Simulation summary

At the HSEsol level, a sheet of GeS (germanium monosulfide) (P3m1, #156) (2L) (remark: doubtful) shows a conduction band minimum below the vacuum level of 4.90 eV. Measurements on GeS (Pnma) find an electron affinity of 4.11 eV (photoemission ionisation energy minus band gap). According to r²SCAN+D4, S_Sb⁰ in Bi2Sb2S3 (R-3m, #166) (supercell size: 28 atoms, reference: pure elements) has a ΔEf of 0.12 eV. At the PBEsol+D3 level, CuHg2InSe4 (010) (Cm, #8) (10.5 Å thick) shows a conduction band minimum below the vacuum level of 4.29 eV. At the DFT-r2SCAN level, In3NSb2 (I-4m2, #119) shows a lattice constant a of 4.268 Å and a c-axis length of 17.99 Å. At the DFT-HSE06 level, Ti_Al⁰ (site 2 of 2) in Ti3TaAl4 (C2/m, #12) (supercell size: 32 atoms, reference: pure elements) (remark: doubtful: it includes the strain energy of another functional's geometry) shows a ΔEf of 1.06 eV. At the SCAN+rVV10 level, Sc2MoO6 (001) (P42/mnm, #136) (18.5 Å thick) (remark: doubtful: it includes the strain energy of another functional's geometry) shows a surface energy γ of 1.63 J m⁻². According to DFT-r2SCAN, the (010) surface of BaSnS3 (Pnma) (7.9 Å film) has a surface energy γ of 0.42 J m⁻². According to rev-vdW-DF2, P_Nb⁰ (site 5 of 5) in Nb8AsP7 (P1, #1) (32-atom host supercell) has a theoretical electronic gap between occupied and empty levels of 0.000 eV. At the PBEsol+SOC level, NaTbS2 (R-3m, #166) shows a largest on-site spin moment of 5.712 μ_B and a maximum on-site orbital magnetic moment (absolute value) of 1.313 μ_B. According to PBEsol+DMFT, FeNi2 (P-3m1, #164) has a largest paramagnetic-state d-shell local moment at long times of 1.893 μ_B and a largest instantaneous d-shell magnetic moment of 2.413 μ_B. According to DFT-r2SCAN, TiVO4 (P21/m, #11) has an electron band mass of 1.56 m0. At the DFT-PBEsol level, Vac_P⁰ (9-fold site) in Cs3RbAg2P2 (Pm, #6) (supercell size: 32 atoms, reference: pure elements) (remark: doubtful) shows a ΔEf of 2.62 eV. At the HSE12 level, RbLiCdS2 (I-4m2, #119) shows a theoretical largest spacing between adjacent energy levels near the Fermi level of 3.375 eV and a theoretical electronic gap between occupied and empty levels of 3.375 eV. According to DFT-HSE06, Rb2PdCl3I (Amm2, #38) (remark: doubtful) has a theoretical largest spacing between adjacent energy levels near the Fermi level of 2.270 eV. According to mBEEF, YZrN2 (11-20) (R-3m, #166) (13.2 Å thick) (remark: doubtful: it includes the strain energy of another functional's geometry) has a surface energy γ of 2.35 J m⁻². According to SCAN+rVV10, Sb2Se5 (C2/m) has a volume per atom of 32.9 Å^3/atom.